## CoFe in Amm2, No. 38, uniaxially strained by -1.5% along [001], zero transverse strain
GGA-PBE results
remark: doubtful
energy relative to the unstrained cell: 3.032 meV/atom

## HfZrBi2Br2, sheet
MS2 results
density of states within about 0.2 eV of the Fermi level: 0.506 states/eV per atom

## Cd3ZnSe2Te2 in P3m1, No. 156, -1.5% axial strain in the [0001] direction
Stillinger-Weber (force field) results
volume: 29.0 Å³ per atom

## In2AlP2As in Imm2
GGA-PBEsol results
remark: without LO-TO splitting
top optical phonon: 417 cm⁻¹

## SnBi5 in P-62m, No. 189
GGA-PBEsol results
remark: doubtful: the k-mesh, or the interpolation on it, may be too coarse
lattice constant a: 6.069 Å
lattice constant c: 5.562 Å

## Zr2TaMoC4 in C2/m, -3% biaxial strain in the (100) plane
PET-OMat-S (machine-learned potential) results
energy relative to the unstrained cell: 36.99 meV/atom
mean in-plane stress, positive in tension: -17.42 GPa

## W6FeNi in Pm-3
GGA-PBEsol results
density of states within about 0.2 eV of the Fermi level: 0.931 states/eV per atom
spin polarisation near the Fermi level: 7.19 %
largest spin moment on one atom: 1.712 μB

## fluorite-type SrF2, (110) plane strained biaxially by +0.8%
GGA-PBEsol results
density: 4.310 g/cm³
mean distance to the nearest neighbour: 2.497 Å
shortest distance from F to its first shell of neighbours: 2.497 Å
longest distance from F to its first shell of neighbours: 2.513 Å
strain normal to the (110) plane: -0.685 %
experiment: unstrained SrF2 (fluorite, Fm-3m): density = 4.24 g/cm³

## thenardite (Na2SO4) in Fddd, +4.5% biaxial strain in the (001) plane, other dimensions held
WC results
remark: doubtful
hole mass (harmonic mean over directions): 7.418 m_e

## FeCuCdAl in P4mm, No. 99, pressurized to 8 GPa
CHGNet 0.3.0 (machine-learned potential) results
volume: 13.6 Å³ per atom

## PbCd5S2Se4 in Cm, No. 8, +1.5% axial strain in the [010] direction
GLLB-SC results
theoretical smallest direct gap: 2.119 eV

## B19 TiPt
EAM (force field) results
volume: 16.2 Å³ per atom
experiment: TiPt (Pm-3m): volume = 16.26 Å³/atom (diffraction)

## ThOs2Ge2 in I4/mmm
SevenNet-0 (machine-learned potential) results
volume: 18.7 Å³ per atom

## ScLuO3 in P3m1, No. 156, -2% axial strain in the [1-100] direction
PET-OMat-S (machine-learned potential) results
volume: 12.1 Å³ per atom

## LaLuO3 in P3m1, No. 156, (0001) plane strained biaxially by +2%
GGA-PBEsol results
lattice constant a: 3.823 Å
lattice constant c: 5.735 Å
density: 8.279 g/cm³
mean distance to the nearest neighbour: 2.276 Å
shortest distance from La to its first shell of neighbours: 2.352 Å
longest distance from La to its first shell of neighbours: 2.588 Å

## In6GaP5As2 in I4mm, +0.8% biaxial strain in the (001) plane
PET-OMat-S (machine-learned potential) results
energy relative to the unstrained cell: 1.139 meV/atom
mean in-plane stress, positive in tension: 1.025 GPa